First-principles data

Calculations on antiperovskite MgCNi<sub>3</sub> (9 GPa) with SevenNet-0 (machine-learned potential) yield a volume of 10.5 Å³/atom. With DFT (PBEsol), we obtain for iron digermanide in Fmmm (20 GPa) a volume of 12.5 Å³/atom. With rigid-ion Morse (force field), we obtain for titanium orthosilicate in C2 a volume of 20.0 Å³/atom. With DFT (PBE), we obtain for Tm<sub>5</sub>Fe<sub>9</sub>P<sub>7</sub> in Amm2 a volume of 14.2 Å³/atom. Experimentally, BiNbO4 (P-1) at ambient pressure has a volume of 13.55 Å³/atom (diffraction). Calculations on bismuth orthoniobate in I-4m2 (15 GPa) with SevenNet-l3i5 (machine-learned potential) yield a volume of 14.9 Å³/atom. When MnCO3 (R-3c) is measured, the volume is 10.32 Å³/atom (diffraction). With PET-OMat-S (machine-learned potential), we obtain for calcite-type manganese(II) carbonate (remark: not the ground state) a volume of 10.8 Å³/atom. With rVV10, we obtain for WCr<sub>3</sub>O<sub>12</sub> in Pm ((001) biaxial strain, ε = +1.5%) a volume of 12.3 Å³/atom. Calculations on SbBN<sub>2</sub> in R3 with PBE+D3(BJ) yield a volume of 15.4 Å³/atom. With DFT (PBE), we obtain for Sn<sub>2</sub>Ge<sub>3</sub>Te<sub>5</sub> in C2/m a volume of 29.2 Å³/atom. Calculations on FePdB in Ima2 with MACE-MPA-0 (machine-learned potential) yield a volume of 10.6 Å³/atom. With DFT (PBE), we obtain for NbCoAl2 in I-4m2 a volume of 14.5 Å³/atom. Calculations on TaWCrC in P-3m1 (+1.2% [0001] uniaxial strain) with PET-MAD-S 1.6 (machine-learned potential) yield a volume of 13.1 Å³/atom. With PBE+U, we obtain for Rb2NaFeF5 in P4/mbm a volume of 19.8 Å³/atom. Experiment gives NbN (P63/mmc) a volume of 10.55 Å³/atom (diffraction). With r2SCAN meta-GGA, we obtain for δ′-NbN in P63/mmc (started as P63/mmc) a volume of 10.7 Å³/atom. Calculations on MnNi<sub>3</sub>F<sub>8</sub> in P2/m ((001) biaxial strain, ε = -2.4%) with PET-OMat-S (machine-learned potential) yield a volume of 11.8 Å³/atom. With DFT-LDA, we obtain for VNbO<sub>4</sub> in I-4m2 ((100) biaxial strain, ε = +0.5%) a volume of 11.7 Å³/atom.